Computed values

[a Pourbaix diagram (r2SCAN, with tabulated energies of ions and oxides)] Ba2RuO3(BO3) (space group P4bm, No. 100), pH: 13: energy above the Pourbaix hull at pH = 13 and E = 1.5 V = 0.17 eV per atom, atomic fraction lost to dissolution or gas evolution at pH 13 and 1.5 V (excluding O and H) = 100 %, V(O-containing solid products)/V(parent) at pH 13, E = 1.5 V = 0.0